Computed values

Mg₃CaSe₄ [#8] (-1.2% uniaxial strain parallel to [010]) was studied in HSE06, where its calculated smallest direct gap equals 3.547 eV.
Within GFN1-xTB (tight binding), 3R-niobium disulfide (ε_biax = +1% in the (0001) plane, all other strains zero) (remark: doubtful: it relaxed to a cell whose proportions differ from the given one's by over 8%) is found to have a calculated band gap of 0.00 eV. In experiments on unstrained NbS2 (P63/mmc), the band gap is 0 eV (a metal, no gap).
Within PBEsol, AuCa₂O₂Br [#166] is found to have a formation energy of -2.13 eV per atom.
Within r2SCAN+D3(BJ), KGaAsH [P3m1] is found to have a calculated smallest direct gap of 1.621 eV.
Within HSE06, ε-indium sulfide (strained +3% in shear between [0001] and [11̄00]) is found to have a mean distance to the nearest neighbour of 2.553 Å, a shortest distance from S to its first shell of neighbours of 2.548 Å and a longest distance from S to its first shell of neighbours of 2.743 Å.
Heusler AlCo₂Ta (-1.5% uniaxial strain parallel to [110]) was studied in r2SCAN, where its density of states within about 0.2 eV of the Fermi level equals 0.206 states/eV per atom, its mean Fermi velocity equals 4.920 10⁵ m/s, its spin polarisation near the Fermi level equals 100 %, its largest spin moment on one atom equals 1.164 μB, its energy relative to the unstrained cell equals 2.892 meV/atom and its uniaxial stress, positive in tension equals -4.776 GPa. When unstrained AlCo2Ta (Fm-3m) is measured, the ordered moment is 0.75 μB (for Co).
Within OFR2, YC [R-3m] is found to have a calculated band gap of 0.00 eV.
Sc₃As₂S [#71] was studied in PBEsol, where its lowest optical phonon at the zone centre (negative if imaginary) equals 111.0 cm⁻¹.
Within MEAM (force field), Fe3Al [Fm-3m] (+1% biaxial strain in the (001) plane) is found to have an energy relative to the unstrained cell of 1.685 meV/atom and a mean in-plane stress, positive in tension of 2.274 GPa.
PtSnSeS2 [C2/m] was studied in rVV10, where its volume equals 25.4 Å³ per atom.
Within LDA, PdNaO₆Br [#149] is found to have a lowest optical phonon at the zone centre (negative if imaginary) of 179.0 cm⁻¹, a mean electronic relative permittivity of 5.791 and a long-wavelength refractive index (mean over directions) of 2.406.
β-cristobalite silica [#122] ((110) plane strained biaxially by +3%) was studied in r2SCAN, where its volume equals 15.8 Å³ per atom. Experiment gives unstrained SiO2 (P3121) a volume of 12.58 Å³/atom (diffraction).
BaSrSn2S4 [P2/m] was studied in PBEsol, where its elastic Debye temperature equals 274.4 K.
1T-SnSe2 [P-3m1] (+3.38% shear strain between [11-20] and [0001]) was studied in optB88-vdW, where its energy relative to the unstrained cell equals 0.841 meV/atom and its shear stress equals 0.300 GPa.
Within LDA, rhombohedral germanium selenide is found to have a calculated band gap of 0.25 eV. In the lab, GeSe (orthorhombic, Pnma) shows a band gap of 1.16 eV.
MgCu₂SiO₄ [#12] was studied in HSE06, where its formation energy equals -1.91 eV per atom.
Within optB88-vdW, Mg₂BC₂ [#139] is found to have a volume of 11.7 Å³ per atom.
Within HSE06, ordered Al₀.₃₇₅In₀.₆₂₅ [#38] is found to have a calculated band gap of 0.00 eV.
lithium hydride (LiH) [#160] ((0001) plane strained biaxially by -3%) was studied in rev-vdW-DF2, where its energy relative to the unstrained cell equals 5.313 meV/atom and its mean in-plane stress, positive in tension equals -3.664 GPa.
Within M06, lithium zinc phosphate (LiZnPO₄) [#82] is found to have a calculated band gap of 6.83 eV.
Within r2SCAN, Cd2Hg3STe4 [Cm] is found to have a volume of 33.3 Å³ per atom.
Within r2SCAN, CsPbBr3 [Cmcm] (+3.6% biaxial strain in the (010) plane) is found to have a lowest optical phonon at the zone centre (negative if imaginary) of 19.79 cm⁻¹, a mean electronic relative permittivity of 3.833 and a long-wavelength refractive index (mean over directions) of 1.958.
NbW₄Ta₂ [#166] was studied in HSE12s, where its lowest optical phonon at the zone centre (negative if imaginary) equals 134.0 cm⁻¹.
Within r2SCAN, kesterite Cu2ZnGeS4 [I-4] (-1.5% biaxial strain in the (110) plane) is found to have a lowest optical phonon at the zone centre (negative if imaginary) of 77.22 cm⁻¹.
Within PBEsol+DMFT, Al₂InMn [#139] is found to have a largest lasting moment of a d shell in the paramagnet of 2.683 μB and a largest instantaneous moment of a d shell of 3.058 μB.
Cd₃MgS₃Se [#6] was studied in PBEsol (remark: doubtful), where its mean electronic relative permittivity equals 5.882 and its long-wavelength refractive index (mean over directions) equals 2.425.
Within HSE06, LaZnSbN [R3m] is found to have a volume of 23.1 Å³ per atom.
Within MACE-MPA-0 (machine-learned potential), Al₂GaIn₃N₆ [#156] is found to have a formation energy of -0.46 eV per atom.
Cs2Na2Mg4As3P [I4mm] (at 4 GPa) was studied in PBEsol, where its volume equals 24.3 Å³ per atom.
AlSiP [#160] was studied in HSE06, where its calculated band gap equals 1.77 eV.
PbZnCu₂O₄ [#12] was studied in PET-MAD-S 1.6 (machine-learned potential), where its lowest optical phonon at the zone centre (negative if imaginary) equals 74.30 cm⁻¹.
Within r2SCAN, barium zinc oxysulfide (BaZnOS) [#156] is found to have a volume of 21.4 Å³ per atom. Measurements on BaZnOS (Cmcm) find a volume of 19.47 Å³/atom (240 K, diffraction).